Computed values

| Compound | Symmetry | Case | Method | Cell volume per atom [Å^3/atom] | experimental value |
|---|---|---|---|---|---|
| Co5Ta3 | Cmmm | - | r2SCAN+rVV10 | 13 | - |
| Pt2Mo-type MoNi2 | Immm | -1.5% biaxial strain in the (001) plane | r2SCAN | 12 | - |
| InAu2Y3 | P4/mmm | -1% (100) biaxial strain | PET-OMat-S (machine-learned potential) | 24 | - |
| FeSi2 | P4/mmm | - | rev-vdW-DF2 | 12 | volume 12.47 Å³/atom (diffraction) |